Calculated properties

CoNiO3 (R-3) was studied in r2SCAN, where its calculated energy gap equals 0.00 eV.

Within MACE-MPA-0 (machine-learned potential), infinite-layer GdNiO2 is found to have an atomic volume of 12.3 Å3/atom.

Within BLYP, Fe2CoMn3 (P2/m) (at 8 GPa) is found to have an electronic DOS in a window of about ±0.4 eV centered on the Fermi energy of 1.260 states/eV per atom and a maximum local spin moment of 1.074 μB.

Within r2SCAN, Cs3TeO4F (I4/mcm) is found to have a ΔHf of -1.88 eV/atom.

Within PBEsol, B20 CrGe (P213) (-1.5% uniaxial strain along [111]) is found to have an electronic DOS in a window of about ±0.2 eV centered on the Fermi energy of 0.979 states/eV per atom, a spin polarisation near the Fermi level of 26.76 %, a maximum local spin moment of 0.729 μB, an energy difference ΔE with respect to the unstrained lattice of 2.395 meV atom⁻¹ and a uniaxial stress (tension positive) of -3.939 GPa.

Hf4SnC3 (P6_3/mmc) was studied in PBEsol, where its reflectance at 589 nm equals 49.86 %, its refractive index at a wavelength of 589 nm equals 3.215, its absorption index k at 589 nm equals 2.807, its refractive index at a wavelength of 193 nm equals 1.763 and its absorption index k at 193 nm equals 1.829.

Within SevenNet-l3i5 (machine-learned potential), Fe5MnSi2 (P-4m2) is found to have an elastic constant C44 of 141.5 GPa, a Poisson's ratio (Voigt–Reuss–Hill average) of 0.369, a longitudinal sound speed in the polycrystalline material of 6.671 km s⁻¹, an isotropic aggregate VS of 3.039 km s⁻¹ and an elastic Debye temperature θD of 459.8 K.

CoGe (P6_3/mmc) was studied in TASK, where its reflectance at 589 nm equals 48.26 %, its refractive index at a wavelength of 589 nm equals 1.982, its absorption index k at 589 nm equals 2.536, its refractive index at a wavelength of 193 nm equals 1.541 and its absorption index k at 193 nm equals 2.739.

Within r2SCAN, MgTiRh4Zn2 (I-4m2) is found to have a D_calc of 9.213 g cm⁻³, an average distance from each atom to its closest neighbor of 2.602 Å, a cell parameter a of 6.056 Å and a unit cell dimension c of 12.08 Å.

MgSnCl6 (P312) was studied in PBEsol+D3, where its atomic volume equals 22.4 Å3/atom.

Within r2SCAN-L, NaRhS2 (P-3m1) is found to have a hole effective mass (harmonic mean over directions) of 1.408 m_0.

Within HSE06, Pt3PdFe4 (P4mm) is found to have a calculated energy gap of 0.00 eV.

Within r2SCANh, CaZnV2O7 (C2) is found to have an atomic volume of 13.1 Å3/atom.

Within vdW-DF3-opt1, Kr (Im-3m) is found to have an energy relative to the face-centred cubic (fcc) structure of 6.99 meV atom⁻¹.

Within SCAN+rVV10, SnPb5SeTe5 (Pm) is found to have a calculated energy gap of 0.48 eV.

Within HSE06, ScInGaCrO6 (R3) is found to have an atomic volume of 10.9 Å3/atom.

Within rev-vdW-DF2, BaCeCo2O6 (P4/mmm) (remark: doubtful) is found to have a maximum local spin moment of 0.815 μB.

Co2Mg3 (P-3m1) (in the unit cell of Co2In3) was studied in WC, where its electronic DOS in a window of about ±0.2 eV centered on the Fermi energy equals 1.277 states/eV per atom, its spin polarisation near the Fermi level equals -61.76 % and its maximum local spin moment equals 1.149 μB.

In4Bi3Sb (I4mm) was studied in r2SCAN (remark: doubtful: it relaxed to a cell whose proportions differ from the given one's by over 8%), where its electronic DOS in a window of about ±0.2 eV centered on the Fermi energy equals 0.263 states/eV per atom.

Experimentally, PdTe (P63/mmc) has a = 4.152, c = 5.671 Å (NiAs-type hexagonal, powder X-ray diffraction) and a density of 9.18 g/cm³ (kotulskite, nickeline type). Within PBEsol, kotulskite (PdTe) (P6_3/mmc) is found to have a cell parameter a of 4.160 Å, a unit cell dimension c of 5.611 Å, a D_calc of 9.244 g cm⁻³ and an average distance from each atom to its closest neighbor of 2.781 Å.

Within vdW-DF3-opt1, BaPbCl (R-3m) is found to have an atomic volume of 34.3 Å3/atom.

GeS2 (I-42d) (under biaxial strain of +2% in the (100) plane) was studied in MS0 (remark: doubtful), where its hole effective mass (harmonic mean over directions) equals 1.536 m_0.

Within WC+SOC, ZrTaTi2Si4 (Pmmm) is found to have an electronic DOS in a window of about ±0.2 eV centered on the Fermi energy of 0.557 states/eV per atom.

Within PBEsol, LaOs2Zn2C (P4/mmm) is found to have a K0 of 182 GPa.

Within LDA, TiCrIr6 (P-6m2) is found to have an electronic DOS in a window of about ±0.2 eV centered on the Fermi energy of 0.537 states/eV per atom.

C14H8Fe2N6O4S4 (P-1) (at 6 GPa) was studied in HSE06+D3, where its calculated energy gap equals 2.70 eV.

Within PET-OMat-S (machine-learned potential), AsS2 (C2/m) (remark: doubtful: it includes the strain energy of another functional's geometry) is found to have a ΔHf of -0.02 eV/atom.

Within WC, RuPt2Ni2Al5 (P4mm) is found to have an electronic DOS in a window of about ±0.2 eV centered on the Fermi energy of 0.373 states/eV per atom.

WAl5 (R32) (under biaxial strain of +2% in the (10-10) plane) was studied in PET-OMAD-S (machine-learned potential), where its energy difference ΔE with respect to the unstrained lattice equals 11.28 meV atom⁻¹ and its direction-averaged in-plane stress σip (positive for tension) equals 4.699 GPa.

Within SCAN, KLaZr2O6 (Amm2) is found to have an atomic volume of 14.2 Å3/atom.

Bi3Te2S2 (C2/m) was studied in PET-MAD-S 1.6 (machine-learned potential) (remark: doubtful: it relaxed to a cell whose proportions differ from the given one's by over 8%), where its lowest optical phonon frequency at Γ (imaginary shown as negative) equals 36.34 cm^-1.

Fe2S3 (C2/m) was studied in PBEsol, where its shortest interatomic distance involving Fe equals 2.147 Å.